Calculated properties

HSE06 hybrid DFT run on Ge3TeSe2 (R3m) finished: theoretical min. direct gap = 0.20 eV
HSE06 hybrid DFT run on trigonal AsTeBr (No. 156) finished: theoretical min. direct gap = 1.49 eV
HSE06 hybrid DFT run on trigonal ZrTeSe (No. 156) finished: theoretical min. direct gap = 0.97 eV
HSE06 hybrid DFT run on monoclinic TaCu2RbTe4 (No. 3) finished: theoretical min. direct gap = 1.96 eV, mass per unit volume = 5.27 g cm⁻³, formation energy ΔEcp relative to the most competing phases = 7 meV/atom
HSE06 hybrid DFT run on monoclinic Cu2SiS3 finished: theoretical min. direct gap = 2.52 eV, mass per unit volume = 3.90 g cm⁻³, formation energy ΔEcp relative to the most competing phases = -33 meV/atom [experimental value: band gap 2.56 eV (powder), density 3.63 g/cm³ (low-temperature)]
HSE06 hybrid DFT run on Li3CuO3 (P42/mnm) finished: theoretical min. direct gap = 3.08 eV
HSE06 hybrid DFT run on trigonal Lu2CCl2 (No. 164) finished: theoretical min. direct gap = 1.93 eV, mass per unit volume = 6.37 g cm⁻³, formation energy ΔEcp relative to the most competing phases = -60 meV/atom
HSE06 hybrid DFT run on orthorhombic TiScLiO4 (No. 63) finished: theoretical min. direct gap = 5.06 eV